First-principles data

Crystal	Symmetry	Functional	Remark	Result	measured
InRhLi₂	F4̄3m	r2SCAN meta-GGA	-	highest zone-centre vibrational wavenumber excluding the longitudinal-optical (LO) shift 386 1/cm; lowest optical phonon frequency 160 1/cm; RMS phonon frequency 256 1/cm	-
Zr₄RaS₈	R3m	r2SCAN meta-GGA	-	mass density 3.83 g cm⁻³; signed distance to the hull of all other phases (positive above) 5 meV atom⁻¹; cohesive energy 5.62 eV per atom; DOS at E_F 0.39 per eV per atom	-
calcium titanate	R3̄	DFT (PBEsol)	-	E_form -3.2 eV per atom	CaTiO3 (Pnma): formation enthalpy = -1660.6 kJ/mol (298 K)
Al₃GaNi₃Si₂	I4̄m2	r²SCAN, for the best-conducting or the mean polarisation	-	lowest plasmon energy (best-conducting or mean polarization) 2.12 eV	-
Au₃CuNa₂	R3̄m	r2SCAN meta-GGA	-	net magnetic moment μ 0.0 Bohr magnetons per atom	-
t-lanthanum vanadate	-	r2SCAN meta-GGA	without LO-TO splitting	highest Γ-point phonon frequency 883 1/cm	LaVO4 (monazite, P21/c): highest zone-centre phonon = 881 cm⁻¹ (infrared)
LaAuAl	I41md	r2SCAN meta-GGA	-	E_form -0.8 eV per atom	-
InBi₂Se₄Cl	C2/m	r²SCAN+rVV10	-	net magnetic moment μ 0.0 Bohr magnetons per atom	-
TaTlS₃	Pnma	HSE06 with spin-orbit coupling	-	HSE06+SOC band gap 0.87 eV; E_inv (HSE06, negative for inverted bands) 0.92 eV; HSE06 topological band gap 0.00 eV	-
lithium tetrafluoroaurate	C2/m	r2SCAN meta-GGA	-	mass density 5.98 g cm⁻³; signed distance to the hull of all other phases (positive above) 24 meV atom⁻¹; cohesive energy 3.31 eV per atom	-
Zr4C3O	R-3m	r2SCAN meta-GGA	-	net magnetic moment μ 0.0 Bohr magnetons per atom	-
aluminum nitride	P6₃/mmc	HSE06 hybrid DFT	-	calculated smallest direct gap 6.93 eV; mass density 4.11 g cm⁻³; signed distance to the hull of all other phases (positive above) 231 meV atom⁻¹	AlN (2H, P63mc): density = 3.26 g/cm³; AlN (F-43m): smallest direct gap = 5.93 eV (film, spectroscopic ellipsometry)